{"compound": "orthorhombic lithium orthoniobate", "space_group": "Fmm2", "experiment": "Li3NbO4 (C2/m): volume 9.39 Å³/atom (20 K, diffraction)", "method": "r²SCAN", "volume [Å³ per atom]": 9.0}
{"compound": "LiYSe2", "space_group": "R-3m", "method": "r²SCAN+rVV10", "volume [Å³ per atom]": 22.8}
{"compound": "orthorhombic lithium aluminum disulfide", "space_group": "Pmc21", "method": "r²SCAN", "volume [Å³ per atom]": 19.7}
{"compound": "hexagonal BaCdTe2", "space_group": "P63mc", "method": "r²SCAN", "volume [Å³ per atom]": 40.5}
{"compound": "orthorhombic Fr2LiVO4", "space_group": "Cmc21", "method": "r²SCAN+rVV10", "volume [Å³ per atom]": 19.3}
{"compound": "trigonal ScZr2Co3", "space_group": "P-3m1", "method": "r²SCAN", "volume [Å³ per atom]": 16.2}
{"compound": "YGe3", "space_group": "Cmcm", "method": "r²SCAN", "volume [Å³ per atom]": 20.7}
{"compound": "tetragonal LaZnBO4", "space_group": "I-4", "method": "r²SCAN", "volume [Å³ per atom]": 11.9}
{"compound": "cubic potassium tetrafluoroborate", "space_group": "F-43m", "experiment": "KBF4 (Pnma): volume 13.90 Å³/atom (diffraction)", "method": "r²SCAN", "volume [Å³ per atom]": 15.4}
{"compound": "rhombohedral yttrium indium oxide", "space_group": "R3c", "experiment": "YInO3 (P63cm): volume 13.86 Å³/atom (diffraction)", "method": "r²SCAN", "volume [Å³ per atom]": 13.6}
{"compound": "HgPtS2", "space_group": "C2/m", "method": "HSE", "volume [Å³ per atom]": 23.9}
{"compound": "cubic Cs2LiScF6", "space_group": "Fm-3m", "method": "r²SCAN", "volume [Å³ per atom]": 16.1}
{"compound": "orthorhombic GeSb2", "space_group": "Pnma", "method": "r²SCAN", "volume [Å³ per atom]": 30.1}
{"compound": "trigonal TaSeS", "space_group": "P-3m1", "method": "r²SCAN+rVV10", "volume [Å³ per atom]": 20.8}
{"compound": "cubic Mg2RhSb", "space_group": "F-43m", "method": "r²SCAN", "volume [Å³ per atom]": 17.9}
{"compound": "hexagonal YNi2Al3", "space_group": "P6/mmm", "method": "r²SCAN+rVV10", "volume [Å³ per atom]": 15.6}
{"compound": "trigonal Li2UF6", "space_group": "P31m", "method": "HSE", "volume [Å³ per atom]": 11.3}
{"compound": "tetragonal Cs2SrBr4", "space_group": "I-42d", "method": "r²SCAN+rVV10", "volume [Å³ per atom]": 37.2}
{"compound": "monoclinic La4Ac2B2N7", "space_group": "C2/m", "method": "DFT-LDA", "volume [Å³ per atom]": 15.6}
{"compound": "MoFeP2", "space_group": "P63/mmc", "system": "no spin", "method": "r²SCAN", "volume [Å³ per atom]": 13.0}
{"compound": "monoclinic potassium hydrosulfide", "space_group": "P21/m", "method": "r²SCAN+rVV10", "volume [Å³ per atom]": 22.4}
{"compound": "tetragonal Sr2Mg2Sb3As", "space_group": "P4mm", "method": "r²SCAN", "volume [Å³ per atom]": 28.7}
{"compound": "monoclinic CuC4N3", "space_group": "P21", "method": "r²SCAN+D4", "volume [Å³ per atom]": 14.1}
{"compound": "red zinc diphosphide", "experiment": "volume 19.99 Å³/atom (diffraction)", "method": "r²SCAN", "volume [Å³ per atom]": 19.6}
{"compound": "trigonal Sr2P", "space_group": "P-3m1", "method": "r²SCAN", "volume [Å³ per atom]": 43.2}
{"compound": "orthorhombic Rb2ZrSnTe4", "space_group": "Ama2", "method": "r²SCAN+rVV10", "volume [Å³ per atom]": 36.9}
{"compound": "cubic Pb2GaF7", "space_group": "Fm-3m", "method": "r²SCAN", "volume [Å³ per atom]": 14.7}
{"compound": "monoclinic Al(SCN)S", "space_group": "P21/m", "method": "DFT-LDA", "volume [Å³ per atom]": 16.4}
{"compound": "orthorhombic CaNiCu3Al", "space_group": "Amm2", "method": "r²SCAN", "volume [Å³ per atom]": 15.0}
{"compound": "orthorhombic HgZn2", "space_group": "Cmmm", "method": "r²SCAN", "volume [Å³ per atom]": 17.3}
{"compound": "tetragonal RbLu2F7", "space_group": "I-4m2", "method": "r²SCAN", "volume [Å³ per atom]": 17.8}
{"compound": "tetragonal calcium thiocyanate", "space_group": "P-421m", "experiment": "Ca(SCN)2 (C2/c): volume 17.37 Å³/atom (diffraction)", "method": "r²SCAN", "volume [Å³ per atom]": 18.1}